First-principles data

When SrMgAgSn2 in I-4m2 (-3% uniaxial strain along [001]) is calculated with DFT-HSE06 (remark: without LO-TO splitting), the maximum zone-center phonon frequency (no LO-TO splitting) is 240 1/cm.
We ran DFT-PBEsol on cinnabar-type HgSe and found that its atomic volume is 25 Å^3/atom. When HgSe (F-43m) is measured, the volume is 27.98 Å³/atom (diffraction).